DFT results

We ran DFT-HSE06 on Ag₂B₂S₂TeSe (space group C2, No. 5) and found that its volume per atom is 19 Å3/atom. We ran MACE-MPA-0 (machine-learned potential) on CaPb₃ (space group Pm3̄m, No. 221) and found that its volume per atom is 30 Å3/atom. Experiment gives it a volume of 29.25 Å³/atom (diffraction).